rock-salt indium monotelluride by PBE → volume 31.1 A^3/atom [lab value: volume 29.22 Å³/atom (diffraction)]
Ta₆NbAl in Pmm2 by r2SCAN → volume 17.9 A^3/atom
Nb₂V₃Ga in Amm2 by r2SCAN → volume 15.2 A^3/atom
HgIn₂O₄ in Fd3̄m by r2SCAN → volume 14.3 A^3/atom